## SiGe2N4 [P21/m], pressurized to 4 GPa
GLLB-SC results
calculated energy gap: 4.94 eV

## Pb2FeBiO6 [Fm-3m]
MACE-MPA-0 (machine-learned potential) results
remark: not the ground state
V/N: 14.1 Å3/atom

## Ge7C [P-43m]
GFN1-xTB (tight binding) results
DOS within ~0.2 eV of EF: 0.093 states/eV per atom
isotropic shear modulus μ (Hill approximation): 36.43 GPa
isotropic Young's modulus in the Voigt–Reuss–Hill (VRH) scheme: 95.48 GPa
c11: 125.4 GPa
c12: 63.21 GPa
c44: 40.52 GPa

## wurtzite indium(III) arsenide
r2SCAN+D3(BJ) results
calculated energy gap: 0.18 eV
measured: InAs (wurtzite, P63mc): band gap = 0.44 eV (nanostructure, 300 K, polarized photocurrent spectroscopy)

## CdZn3O4 [P3m1]
HSE06@PBE results
calculated minimum vertical band gap: 1.722 eV
measured: CdZn3O4 (alloy, P63mc): band gap = 2.46 eV (film, near-band-edge luminescence)

## shandite-type Rh3Pb2S2, +1% (0001) biaxial strain
DFT (PBEsol) results
calculated energy gap: 0.00 eV

## VWMoSi6 [Fmm2], +4.5% shear strain between [100] and [010]
DFT (PBE) results
mean nearest-neighbor separation: 2.562 Å
shortest center-to-vertex distance in the Mo coordination polyhedron: 2.561 Å
longest Mo–neighbour distance in the first coordination sphere: 2.653 Å

## cubic caesium antimonide [Fm-3m], +1.2% uniaxial deformation along [110]
DFT (PBEsol) results
strain energy: 0.235 meV/atom
σ (uniaxial, tension positive): 0.148 GPa

## ordered W0.5Mo0.5Se2 [P-6m2]
PBE+D3(BJ) results
ΔHf: -0.62 eV per atom

## LiGa2 [Fm-3m]
PBE+SOC results
DOS within ~0.2 eV of EF: 0.392 states/eV per atom
average vF: 11.54 10⁵ m/s

## A15 V3Rh
RPBE results
remark: doubtful
DOS within ~0.2 eV of EF: 0.779 states/eV per atom

## ordered Ge0.5Sn0.5Se2, 2D slab
WC results
valence band maximum below the vacuum level: 5.91 eV